DFT results

At the DFT (PBEsol) level, WNb2CN2 [Amm2] shows a polycrystalline longitudinal sound velocity of 7.961 km/s, a transverse sound velocity v$_{t}$ of the polycrystalline aggregate of 4.759 km/s and a Debye temperature from elastic constants of 714.8 K.

According to DFT (PBEsol), La2Ru2GeSi [P4mm] (at 8 GPa) has a lowest optical phonon frequency at Γ (imaginary shown as negative) of 102.1 cm-1.

At the mBEEF level, Ba4MgSe5 [R-3m] shows a CBM effective mass of 0.48 m_e.

At the DFT (r2SCAN) level, triclinic KRbZrClI$_{3}$Br$_{2}$ [P1, No. 1] (remark: doubtful) shows a hole effective mass (harmonic mean over directions) of 1.521 m_e.

According to WC, ZrSi2O6 [P-31m] has a calculated direct gap E$_{g}$,dir of 3.898 eV.

At the rVV10 level, β-vanadium pentoxide (biaxially strained by +2.4% in the (001) plane, cell otherwise fixed) shows a strain-induced change in total energy of 10.07 meV per atom and a half-trace of the in-plane stress tensor (compression negative) of 5.254 GPa.

According to GW (G₀W₀@PBE), rhombohedral Ba$_{2}$BiSbO$_{6}$ [R$\bar{3}$, No. 148] has a calculated electronic band gap of 2.83 eV.

At the PET-OMAD-S (machine-learned potential) level, rhombohedral MgSnTe$_{2}$ [R$\bar{3}$m, No. 166] (under 1 GPa pressure) shows a lowest optical phonon frequency at Γ (imaginary shown as negative) of 50.08 cm-1.

At the DFT (PBEsol) level, tetragonal Li$_{2}$TlPO$_{4}$ [I$\bar{4}$2m, No. 121] (uniaxially strained by -1.5% along [100]) shows a cell volume per atom of 12.3 A^3/atom.

According to MACE-MPA-0 (machine-learned potential), monoclinic LaGaOSeS [P2$_{1}$/m, No. 11] has a formation energy of -1.90 eV atom⁻¹.

At the BEEF-vdW level, rock-salt GaN [Fm-3m] shows a cell volume per atom of 9.8 A^3/atom. Measurements on GaN (P63mc) find a volume of 11.52 Å³/atom (diffraction).

At the DD-r2SCANH level, cubic TiPtSi [F$\bar{4}$3m, No. 216] (under 8 GPa pressure) shows a calculated electronic band gap of 1.44 eV.

According to PET-MAD-S 1.6 (machine-learned potential), tetragonal bismuth oxytelluride [I4/mmm, No. 139] (uniaxially strained by +2% along [001]) (remark: without LO-TO splitting) has a maximum zone-center phonon frequency (no LO-TO splitting) of 397 cm-1.

At the DFT (r2SCAN) level, monoclinic Ca$_{2}$HfTaSb$_{4}$ [P2/m, No. 10] shows a lowest optical phonon frequency at Γ (imaginary shown as negative) of 46.73 cm-1.

According to DFT (LDA), monoclinic ordered Zn$_{0.5}$Cd$_{0.5}$AlAsO [P2$_{1}$, No. 4] has a CBM effective mass of 0.11 m_e.

According to DFT (r2SCAN), 33R-silicon carbide [R3m, No. 160] (-1% (11$\bar{2}$0) biaxial strain) has a lowest optical phonon frequency at Γ (imaginary shown as negative) of 85.89 cm-1.